Simulation summary

Compound, Space group, Functional, Remark, Result, experimental value
hexagonal Zr2Fe3Al, P63/mmc, r²SCAN, -, largest atom-resolved magnetic moment 2.34 Bohr magnetons; magnetization 0.00 T; absolute spin polarisation at the Fermi level 0.0 %; energy of the lowest non-ferromagnetic order relative to the ferromagnetic state -15 meV per magnetic atom, -
tetragonal Rb2LiNiO4, I-4, r²SCAN, -, largest atom-resolved magnetic moment 2.10 Bohr magnetons; magnetization 0.00 T; energy of the lowest non-ferromagnetic order relative to the ferromagnetic state -26 meV per magnetic atom, -
Ni2FeCl6, P42/mnm, r²SCAN+U, -, largest atom-resolved magnetic moment 3.60 Bohr magnetons; magnetization 0.00 T; energy of the lowest non-ferromagnetic order relative to the ferromagnetic state -38 meV per magnetic atom, -
triclinic Li2NiMnO4, P1, r²SCAN+U, -, largest atom-resolved magnetic moment 2.68 Bohr magnetons; magnetization 0.52 T; energy of the lowest non-ferromagnetic order relative to the ferromagnetic state -11.3 meV per magnetic atom, -
tetragonal Mn12Ge4N3, P4/m, r²SCAN, -, largest atom-resolved magnetic moment 3.33 Bohr magnetons; magnetization 0.00 T; absolute spin polarisation at the Fermi level 0.0 %; energy of the lowest non-ferromagnetic order relative to the ferromagnetic state -172 meV per magnetic atom, -
Mn2CoPt, Fm-3m, r²SCAN, -, largest atom-resolved magnetic moment 3.62 Bohr magnetons; magnetization 1.96 T; absolute spin polarisation at the Fermi level 66 %; energy of the lowest non-ferromagnetic order relative to the ferromagnetic state 69 meV per magnetic atom, -
tetragonal Ca3Sn2, P4/mbm, r²SCAN, -, largest atom-resolved magnetic moment 0.07 Bohr magnetons; magnetization 0.04 T; absolute spin polarisation at the Fermi level 60 %; energy of the lowest non-ferromagnetic order relative to the ferromagnetic state 21 meV per magnetic atom, -
tetragonal Eu2Zn2Sb2O, P-4m2, GGA-PBE, -, largest atom-resolved magnetic moment 6.53 Bohr magnetons; magnetization 1.00 T; absolute spin polarisation at the Fermi level 97 %; energy of the lowest non-ferromagnetic order relative to the ferromagnetic state 11 meV per magnetic atom, -
Na4CoO4, P-1, r²SCAN, -, largest atom-resolved magnetic moment 2.95 Bohr magnetons; magnetization 0.00 T; energy of the lowest non-ferromagnetic order relative to the ferromagnetic state -10 meV per magnetic atom, -
rhombohedral TlCrS2, R3m, HSE06+D3, -, largest atom-resolved magnetic moment 2.88 Bohr magnetons; magnetization 0.43 T; energy of the lowest non-ferromagnetic order relative to the ferromagnetic state 0.0 meV per magnetic atom, "TlCrS2 (phase not stated): saturation moment per atom 0.497 μB (powder, 3 K)"
cubic EuRh2, Fd-3m, r²SCAN, -, largest atom-resolved magnetic moment 6.72 Bohr magnetons; magnetization 1.35 T; absolute spin polarisation at the Fermi level 73 %; energy of the lowest non-ferromagnetic order relative to the ferromagnetic state 85 meV per magnetic atom, -
trigonal Li2PaAs2, P-3m1, r²SCAN, the magnetic order is undecided, largest atom-resolved magnetic moment 0.92 Bohr magnetons; magnetization 0.00 T; energy of the lowest non-ferromagnetic order relative to the ferromagnetic state -0.7 meV per magnetic atom, -
monoclinic Mg2ZnMn3O8, C2/m, r²SCAN, the magnetic order is undecided, largest atom-resolved magnetic moment 3.28 Bohr magnetons; magnetization 0.00 T; energy of the lowest non-ferromagnetic order relative to the ferromagnetic state -0.6 meV per magnetic atom, -
orthorhombic Li2MnN2H2, Ibam, r²SCAN+rVV10, -, largest atom-resolved magnetic moment 3.65 Bohr magnetons; magnetization 0.00 T; energy of the lowest non-ferromagnetic order relative to the ferromagnetic state -526 meV per magnetic atom, -
rhombohedral KLiFe2O4, R3, r²SCAN, -, largest atom-resolved magnetic moment 3.51 Bohr magnetons; magnetization 0.00 T; energy of the lowest non-ferromagnetic order relative to the ferromagnetic state -446 meV per magnetic atom, -
cubic Ti3Fe3C, Fd-3m, r²SCAN, -, largest atom-resolved magnetic moment 2.53 Bohr magnetons; magnetization 0.59 T; absolute spin polarisation at the Fermi level 22 %; energy of the lowest non-ferromagnetic order relative to the ferromagnetic state 202 meV per magnetic atom, -
monoclinic FeOCl·2H2O, C2/c, r²SCAN+rVV10, -, largest atom-resolved magnetic moment 3.47 Bohr magnetons; magnetization 0.00 T; energy of the lowest non-ferromagnetic order relative to the ferromagnetic state -414 meV per magnetic atom, -
orthorhombic rubidium tetrachlorochromate(II), Cmce, GGA-PBE, -, largest atom-resolved magnetic moment 3.40 Bohr magnetons; magnetization 0.22 T; energy of the lowest non-ferromagnetic order relative to the ferromagnetic state 0.0 meV per magnetic atom, "Rb2CrCl4 (K2NiF4 type, I4/mmm): ordered moment 3.8 μB (for Cr, 4.3 K, neutron scattering); Rb2CrCl4 (phase not stated): saturation magnetisation 0.227 T"
FeVO4, P-421m, PBE+U, -, largest atom-resolved magnetic moment 3.84 Bohr magnetons; magnetization 0.00 T; energy of the lowest non-ferromagnetic order relative to the ferromagnetic state -88 meV per magnetic atom, "FeVO4 (P-1): ordered moment 4.51 μB (for Fe, the largest of three sites, along the ellipse's major axis, at 2 K, by neutron diffraction)"
orthorhombic LiVMoO4, Imma, r²SCAN, -, largest atom-resolved magnetic moment 1.30 Bohr magnetons; magnetization 0.00 T; energy of the lowest non-ferromagnetic order relative to the ferromagnetic state -80 meV per magnetic atom, -
cubic potassium vanadium trifluoride, Pm-3m, GGA-PBE, -, largest atom-resolved magnetic moment 2.20 Bohr magnetons; magnetization 0.00 T; energy of the lowest non-ferromagnetic order relative to the ferromagnetic state -57 meV per magnetic atom, -
Cr2AsO6, P42/mnm, GGA-PBE, -, largest atom-resolved magnetic moment 1.96 Bohr magnetons; magnetization 0.00 T; absolute spin polarisation at the Fermi level 0.0 %; energy of the lowest non-ferromagnetic order relative to the ferromagnetic state -19 meV per magnetic atom, -
tetragonal V3GaN, I4mm, r²SCAN, -, largest atom-resolved magnetic moment 0.57 Bohr magnetons; magnetization 0.00 T; absolute spin polarisation at the Fermi level 0.0 %; energy of the lowest non-ferromagnetic order relative to the ferromagnetic state -16.8 meV per magnetic atom, -
Mn4Rh4PdSb, C2/m, r²SCAN+rVV10, -, largest atom-resolved magnetic moment 4.00 Bohr magnetons; magnetization 1.51 T; absolute spin polarisation at the Fermi level 74 %; energy of the lowest non-ferromagnetic order relative to the ferromagnetic state 6.2 meV per magnetic atom, -
rhombohedral PbPdF6, R-3, r²SCAN, -, largest atom-resolved magnetic moment 1.38 Bohr magnetons; magnetization 0.00 T; energy of the lowest non-ferromagnetic order relative to the ferromagnetic state -17 meV per magnetic atom, -
LuU4O4S5, I4/mmm, r²SCAN, the magnetic order is undecided, largest atom-resolved magnetic moment 1.87 Bohr magnetons; magnetization 0.41 T; absolute spin polarisation at the Fermi level 92 %; energy of the lowest non-ferromagnetic order relative to the ferromagnetic state 0.0 meV per magnetic atom, -
cubic CaCdCr4Te8, F-43m, r²SCAN, -, largest atom-resolved magnetic moment 3.23 Bohr magnetons; magnetization 0.34 T; energy of the lowest non-ferromagnetic order relative to the ferromagnetic state 25 meV per magnetic atom, -
monoclinic CrMoCCl2, P2/m, r²SCAN+rVV10, -, largest atom-resolved magnetic moment 2.55 Bohr magnetons; magnetization 0.00 T; energy of the lowest non-ferromagnetic order relative to the ferromagnetic state -125 meV per magnetic atom, -
tetragonal Mn6FeGe2, P42/mnm, r²SCAN, -, largest atom-resolved magnetic moment 3.50 Bohr magnetons; magnetization 0.00 T; absolute spin polarisation at the Fermi level 0.0 %; energy of the lowest non-ferromagnetic order relative to the ferromagnetic state -78 meV per magnetic atom, -
Li2CrV3O8, C2/m, r²SCAN+U, -, largest atom-resolved magnetic moment 2.39 Bohr magnetons; magnetization 0.08 T; energy of the lowest non-ferromagnetic order relative to the ferromagnetic state -17 meV per magnetic atom, -
monoclinic LiMnVO4, Pc, r²SCAN+U, -, largest atom-resolved magnetic moment 4.02 Bohr magnetons; magnetization 0.00 T; energy of the lowest non-ferromagnetic order relative to the ferromagnetic state -11 meV per magnetic atom, -
triclinic Co19O20, P1, r²SCAN+U, -, largest atom-resolved magnetic moment 2.71 Bohr magnetons; magnetization 0.22 T; energy of the lowest non-ferromagnetic order relative to the ferromagnetic state -90 meV per magnetic atom, -